Simulation summary

crystal & space group & case & method & remark & result & lab value \\
\hline
27R-SiC & - & uniaxial [0001] strain of +2% & DFT-r2SCAN & without LO-TO splitting & maximum zone-center phonon frequency (no LO-TO splitting) 929 cm-1 & unstrained SiC (3-layer polytype, F-43m): highest zone-centre phonon 795 cm⁻¹ (Raman) \\
C$_4$O$_6$ & P2$_1$/c & under 2 GPa & HSE06+D3(BJ) & - & V/N 10.4 Å³/atom & - \\
ordered W$_{0.25}$Mo$_{0.75}$S$_2$ & P$\bar{6}$m2 & shear strain of +2.25% between the [1$\bar{1}$00] and [0001] directions & HSE06+D3(BJ) & - & wavenumber of the lowest-lying optical phonon at the Brillouin zone centre (negative if imaginary) 22.82 cm-1 & - \\
Ti$_2$RhPtZn$_2$ & P$\bar{6}$m2 & - & DFT-HSE06 & - & calculated VBM–CBM gap 0.00 eV & - \\
Cu3Au-type VIr$_3$ & - & - & PET-OMAD-S (machine-learned potential) & - & K$_0$ 323 GPa & - \\
HfPd2Al & I4/mmm & - & M06-SX & doubtful: it includes the strain energy of another functional's geometry & relative total energy (Fm$\bar{3}$m phase taken as zero) 1.49 meV atom⁻¹ & - \\
Ga$_4$GeSb$_2$Te & I$\bar{4}$2m & - & DFT-PBEsol & - & c$_{44}$ 38.48 GPa; Poisson's ratio (Hill) 0.252; speed of sound (longitudinal, polycrystalline) 4.096 km/s; isotropic aggregate V$_S$ 2.358 km/s; θ$_D$^el 258.5 K & - \\
VPt & P4/mmm & - & WC & - & electronic density of states near the Fermi level (within about 0.2 eV) 0.705 states/eV per atom; mean magnitude of the group velocity on the Fermi surface 4.514 10⁵ m/s; isotropically averaged Drude plasma energy 5.632 eV; ħω_p,ab 5.758 eV; c-axis unscreened plasma energy 5.370 eV; orientation-averaged ρλ product 8.460 10⁻¹⁶ Ω m² & - \\
MgCdZn3S5 & R3m & - & PBEsol+D3(BJ) & - & calculated VBM–CBM gap 1.63 eV & - \\
TiTa$_4$ & R$\bar{3}$m & biaxially strained by -3.6% in the (0001) plane, cell otherwise fixed & DFT-HSE06 & without LO-TO splitting & maximum zone-center phonon frequency (no LO-TO splitting) 207 cm-1 & - \\
BaMg$_3$ & Pmmm & - & DFT-HSE06 & - & electronic density of states near the Fermi level (within about 0.2 eV) 0.672 states/eV per atom & - \\
YScIn$_2$N$_4$ & R$\bar{3}$m & uniaxial [0001] strain of +1.6% & DFT (LDA) & - & calculated E$_g$^dir 1.838 eV & - \\
MgBe$_2$Te$_3$ & Cc & - & DFT-PBEsol & - & directionally averaged hole effective mass (harmonic mean) 0.358 m_0; modulus of rigidity (Hill average) 25.11 GPa; E$_{Hill}$ 64.63 GPa; Poisson's ratio (Hill) 0.287; speed of sound (longitudinal, polycrystalline) 4.261 km/s & - \\
Zn$_3$STe$_2$ & Cc & - & DFT-r2SCAN & - & electron effective mass 0.14 m_0 & - \\
V$_4$Au$_3$ & P6/mmm & - & WC & - & electronic density of states near the Fermi level (within about 0.4 eV) 1.334 states/eV per atom & - \\
VSiC$_2$ & Pmn2$_1$ & - & MACE-MPA-0 (machine-learned potential) & without LO-TO splitting & maximum zone-center phonon frequency (no LO-TO splitting) 620 cm-1 & - \\
B$_2$PAs & P$\bar{4}$m2 & -1.5% equibiaxial strain in (100) & DD-r2SCANH & - & calculated E$_g$^dir 1.789 eV & - \\
BaCdF$_4$ & Cmcm & - & RS-DDH & - & calculated VBM–CBM gap 8.24 eV & - \\
TaAlPt3 & Cmcm & - & r2SCAN+SOC & - & ΔH$_f$ -0.81 eV atom⁻¹ & - \\
Pt$_2$B & P6$_3$/mmc & +0.75% equibiaxial strain in (0001) & DFT-PBEsol & - & V/N 12.6 Å³/atom & - \\
Sc$_4$Cu$_3$ & R$\bar{3}$m & - & DFT-PBEsol & - & electronic density of states near the Fermi level (within about 0.2 eV) 0.989 states/eV per atom; modulus of rigidity (Hill average) 29.16 GPa; E$_{Hill}$ 77.89 GPa; c$_{11}$ 118.0 GPa; c$_{12}$ 73.84 GPa; c$_{13}$ 52.59 GPa & - \\
HfNb$_2$Si$_2$C$_5$ & R3m & - & r2SCAN-L & - & ΔH$_f$ -0.03 eV atom⁻¹ & - \\
Ca2SnI6 & C2/m & - & r2SCAN+rVV10 & - & wavenumber of the lowest-lying optical phonon at the Brillouin zone centre (negative if imaginary) 26.14 cm-1 & - \\
VNiGa$_2$ & P4/mmm & - & PET-OMat-S (machine-learned potential) & - & wavenumber of the lowest-lying optical phonon at the Brillouin zone centre (negative if imaginary) 130.6 cm-1 & - \\
SrPtZnAl2 & I4mm & - & DFT-PBEsol & - & electron-phonon resistivity at 300 K 18.9 μΩ-cm & - \\
GaBP$_2$ & P$\bar{4}$m2 & - & GW (G0W0@PBE) & - & calculated VBM–CBM gap 1.11 eV & - \\
BaSrAsBr & R3m & - & vdW-DF2 & - & electron effective mass 0.23 m_0 & - \\
Pd2In2Sn & P-3m1 & - & DFT-r2SCAN & - & electronic density of states near the Fermi level (within about 0.2 eV) 0.240 states/eV per atom; isotropically averaged Drude plasma energy 5.324 eV; ħω_p,ab 5.945 eV; c-axis unscreened plasma energy 3.785 eV; orientation-averaged ρλ product 17.71 10⁻¹⁶ Ω m²; (ρλ)_ab 14.47 10⁻¹⁶ Ω m² & - \\
Zn$_7$S$_2$Se$_3$Te$_2$ & R3m & - & r2SCAN+rVV10 & - & V/N 23.1 Å³/atom & - \\
FeCr$_2$S$_4$ & C2/m & - & DFT-PBEsol & without LO-TO splitting & maximum zone-center phonon frequency (no LO-TO splitting) 450 cm-1 & FeCr2S4 (cubic spinel, Fd-3m): highest zone-centre phonon 380 cm⁻¹ (single crystal, FIR reflectivity) \\
RbNa2SbO4 & I-42m & +3% biaxial strain in the (001) plane, other dimensions held & DFT-PBEsol & - & wavenumber of the lowest-lying optical phonon at the Brillouin zone centre (negative if imaginary) 85.27 cm-1; direction-averaged optical dielectric constant 2.863; directionally averaged long-wavelength refractive index 1.692; double refraction (n$_e$ − n$_o$) 0.017 & - \\
Ti4C5 & I4/m & on the lattice of Ti4O5 & DFT-r2SCAN & without LO-TO splitting & maximum zone-center phonon frequency (no LO-TO splitting) 710 cm-1 & - \\